DFT results

| Compound | Symmetry | System | Theory | Remark | Atomic volume [Å3/atom] | measured |
|---|---|---|---|---|---|---|
| cubic PbHfO3 | - | - | PBE+U | - | 14.3 | PbHfO3 (Pbam): volume 14.10 Å³/atom (100 K, diffraction) |
| Bi2InGaO6 | P-6m2 | - | MACE-MPA-0 (machine-learned potential) | - | 14.7 | - |
| B3InP4 | P-4m2, #115 | - | MACE-MPA-0 (machine-learned potential) | - | 14.4 | - |
| scandium indium gallium oxide ScIn2GaO6 | R-3, #148 | 0% unlike-species pairs, R-3 ordering | SevenNet-0+D3(BJ) (machine-learned potential) | - | 11.9 | - |
| Mo-Mn-Sn compound Mo3Mn3Sn2 | Pm, #6 | - | DFT-PBE | - | 15.4 | - |
| BaSr2Ge3O9 | P4/mmm | +4.5% biaxial strain in the (110) plane | DFT-PBEsol | - | 12.2 | - |
| CuPt-ordered In0.5Ga0.5P | - | under uniaxial strain of +1% in the [0001] direction | DFT-PBEsol | - | 22.8 | - |
| SbNbCSn | P3m1, #156 | at a pressure of 0.5 GPa | MACE-MPA-0 (machine-learned potential) | doubtful: it relaxed to a cell whose proportions differ from the given one's by over 8% | 19.7 | - |
| Ta2NbSi6 | C222 | - | MACE-MPA-0 (machine-learned potential) | - | 14.5 | - |
| RbNaH2O2 | Pm, #6 | - | DFT-PBEsol | - | 15.7 | - |
| SrHfSb2Te2 | P4mm, #99 | ε_biax = -1.5% in the (100) plane | PET-OMAD-S+D3(BJ) (machine-learned potential) | - | 25.8 | - |
| Mg-La-Ni compound Mg2LaNi9 | R-3m, #166 | ε_biax = +0.5% in the (0001) plane | PET-OMat-S (machine-learned potential) | - | 13.7 | - |
| Ga6P3As2Sb | Cm | -1% biaxial strain in the (010) plane | BLYP+D3 | - | 23.4 | - |
| Cd2Sb2O5 | P-3m1 | - | rev-vdW-DF2 | - | 14.7 | - |
| Ga-Sn compound Ga2Sn | P6_3/mmc, #194 | - | SevenNet-l3i5 (machine-learned potential) | - | 22.4 | - |
| platinum palladium nickel silicide PtPd2NiSi4 | Pm, #6 | - | MACE-MPA-0 (machine-learned potential) | - | 14.2 | - |